Q: What does PBEsol give for Zr2NbMn8Al (space group P3m1)?
A: The density of states within about 0.4 eV of the Fermi energy is 1.233 states/eV per atom.

Task: estimate the PET-OMAD-S (machine-learned potential) result for the (100) surface of marcasite-type RuTe2 (space group Pnnm) (13.4 Å film).
Answer: surface formation energy 1.49 J/m2

Q: What does optB88-vdW give for ordered W0.5Mo0.5Te2 (space group Cm)?
A: The hole effective mass (harmonic mean over directions) is 1.196 m_e.

Task: estimate the PBE result for a Cl atom occupying an O lattice site (ClO) (site 3 of 3) in ordered Mg0.2Zn0.8O (space group I-4m2) (doped with 20% chlorine).
Answer: lattice parameter a 3.415 Å, c lattice constant 24.88 Å, mean distance between the dopant and its 4 nearest neighbours 2.582 Å and change in cell volume per atom 17.49 %

Task: estimate the PBE+D3(BJ) result for a sheet of TiSbSe2Te2 (space group Pm) (1 layer).
Answer: enthalpy of formation -0.36 eV atom⁻¹

Task: estimate the SevenNet-l3i5 (machine-learned potential) result for Al2GaIn5P8 (space group Fmm2).
Answer: Voigt–Reuss–Hill shear modulus 37.87 GPa, polycrystalline Young's modulus (Hill) 94.78 GPa, ω_max(Γ) of the simulation cell 411.2 cm^-1, In3AlP4–Ga3AlP4 mixing energy (I-42m endmembers as reference) 6.142 meV/atom, VRH Poisson's ratio 0.252 and empirically predicted hardness H_V 5.718 GPa

Task: estimate the PBE+D3(BJ) result for K4P3 (space group Cmcm).
Answer: cell volume per atom 28.7 A^3/atom
In experiments on it, the volume is 29.86 Å³/atom (diffraction).

Q: What does PBE+D3(BJ) give for an atomically thin sheet of δ-GaSe (space group P6_3mc) (3-layer stack)?
A: The conduction-band effective mass is 0.13 m_e.

Task: estimate the PBEsol result for NiPt2Fe (space group P4/mmm).
Answer: lattice parameter a 3.812 Å and c lattice constant 3.634 Å
In experiments on it, a = 3.871, c = 3.635 Å (ferronickelplatinum).

Q: What does PBE+D3(BJ) give for ordered InSe0.5S0.5 (space group P6_3mc)?
A: The lattice parameter a is 3.955 Å, the c lattice constant is 16.49 Å, the calculated density is 5.064 g/cm3, the nearest-neighbor distance averaged over all atoms is 2.598 Å and the average interlayer spacing is 8.245 Å.

Q: What does LDA give for Ca4SiI4 (space group P-43m)?
A: The cell volume per atom is 39.7 A^3/atom.

Q: What does rev-vdW-DF2 give for a Sn atom occupying a Sb lattice site (SnSb) in half-Heusler CoNbSb (space group F-43m) (1 out of 8)?
A: The density of states within about 0.4 eV of the Fermi energy is 1.184 states/eV per atom.

Task: estimate the LDA result for an atomically thin sheet of SnSeTe (space group P3m1) (2-layer stack).
Answer: density of states within about 0.2 eV of the Fermi energy 0.349 states/eV per atom

Task: estimate the PBEsol result for GeO2(100) (space group P4_32_12) (10.0 Å thin film).
Answer: valence band maximum below the vacuum level 8.32 eV

Task: estimate the HSE06@PBE result for a thin (110)-oriented layer of GaN (film thickness ~10 Å).
Answer: calculated smallest valence-to-conduction band gap at the same k-point 2.837 eV

Task: estimate the PBEsol result for an Al atom occupying a Sn lattice site (AlSn) in SnPt3 (space group Cmmm) ((110)-oriented, in-plane biaxial strain of -1.5%, 1 of 8 sites doped) (remark: doubtful).
Answer: density of states within about 0.4 eV of the Fermi energy 0.334 states/eV per atom